DFT results

DFT (r2SCAN) run on Ag4 Cu3 (I4/mmm) finished: mass density = 9.95 g/cm^3, signed distance to the hull of all other phases (positive above) = 53 meV/atom, total DOS at the Fermi energy = 0.28 per eV per atom
DFT (r2SCAN) run on As1 Mn1 Ni6 (Fm-3m) finished: rigidity modulus = 86 GPa, E = 224 GPa
DFT (r2SCAN) run on Fe1 Ni6 Ti1 (P4/mmm) finished: largest atom-resolved magnetic moment = 3.30 μ_B, J_s = 0.69 T, absolute value of the spin polarization at E_F = 69 %, ferromagnetic stabilization energy relative to the lowest competing magnetic order = 109 meV per magnetic atom
DFT (r2SCAN) run on In3 N2 Zr7 (Cmmm), Mo as a dilute alloying solute finished: enthalpy of dissolution per Mo atom = 0.09 eV, solution energy of Mo at the solubility limit = 0.18 eV, misfit volume of Mo = -1.8 Å^3
DFT (r2SCAN) run on Al1 Ge1 Nd1 (I41md), (101)-oriented surface finished: surface energy σ = 1.16 J/m2
r²SCAN+rVV10 run on GaSb (P4/nmm) finished: formation energy from the elements = 0.03 eV per atom; vs measured: GaSb (F-43m): formation enthalpy -45.91 kJ/mol, or -0.2379 eV/atom (298 K, tin solution calorimetry)
DFT (r2SCAN) run on Fe3 Rh1 (Fm-3m) finished: largest atom-resolved magnetic moment = 3.12 μ_B, J_s = 2.22 T, absolute value of the spin polarization at E_F = 36 %, ferromagnetic stabilization energy relative to the lowest competing magnetic order = 231 meV per magnetic atom; vs measured: Fe0.75Rh0.25 (alloy): saturation moment per atom 2.39 μB (0 K)
DFT (r2SCAN) run on Ir3 Ni2 Sr1 (P6/mmm) finished: incompressibility = 195 GPa
DFT (r2SCAN) run on Mn1 Mo1 Zr1 (Cmcm) finished: formation energy from the elements = -0.10 eV per atom
r²SCAN+rVV10 run on Ge1 O1 Sc1 (P4/nmm) finished: incompressibility = 111 GPa
r²SCAN+rVV10 run on In1 O1 Sc3 (Pm-3m) finished: mass density = 5.11 g/cm^3, signed distance to the hull of all other phases (positive above) = -34 meV/atom, energy of cohesion = 5.28 eV per atom, total DOS at the Fermi energy = 0.64 per eV per atom
a search for surface states (r²SCAN) run on TlCuHfSe3 (Cmcm) (remark: a narrow gap among heavy atoms, without spin-orbit coupling) finished: theoretical extent of unoccupied surface states into the band gap = 0.02 eV, theoretical intrusion of filled surface bands into the bulk gap = 0.04 eV, theoretical total extent of surface states into the band gap = 0.06 eV
DFT (r2SCAN) run on Rb2InGe4As7 (Cm) finished: formation energy from the elements = -0.17 eV per atom
DFT (r2SCAN) run on Cu2CdGeSe3S (Cm) finished: rigidity modulus = 26 GPa, E = 69 GPa
DFT (r2SCAN) run on TbFe2B2 (I4/mmm), no spin finished: mass density = 7.96 g/cm^3, total DOS at the Fermi energy = 1.246 per eV per atom
DFT (r2SCAN) run on Mg2Si2AsP3 (C2) finished: net magnetic moment μ = 0.00 Bohr magnetons per atom
DFT (r2SCAN) run on O9 Sc4 Sr3 (R3) finished: elongation ratio of the Wulff shape = 1.06, sphericity of the Wulff shape = 0.91
r²SCAN+rVV10 run on Cd5Te4S (R3m) finished: lowest antisite pair formation energy = 3.38 eV
r²SCAN, against HSE06's band edges run on olivine magnesium orthosilicate, substitutional Al on the Si site (Al_Si) finished: acceptor ionization energy ΔE_A from the valence band edge = 2.10 eV, deepest defect transition level, from the nearer of the VBM and CBM = 2.10 eV, defect emission peak energy = 3.19 eV, classical capture barrier height in the configuration coordinate diagram = 1.82 eV
r²SCAN+rVV10 run on hafnium disulphide (R-3m) finished: net magnetic moment μ = 0.00 Bohr magnetons per atom
DFT (r2SCAN) run on fcc Fe (Fm-3m), (111) surface finished: E_ads(H) from r2SCAN = -0.79 eV
r²SCAN+rVV10 run on Ag3 Ge5 P6 (I-43m) finished: formation energy from the elements = -0.05 eV per atom
DFT (r2SCAN) run on Fe2WO6 (P42/mnm), (211) surface finished: surface energy σ = 0.83 J/m2
r²SCAN+U run on Cr1 Li2 O3 (C2/c) finished: mass density = 3.19 g/cm^3, signed distance to the hull of all other phases (positive above) = 3 meV/atom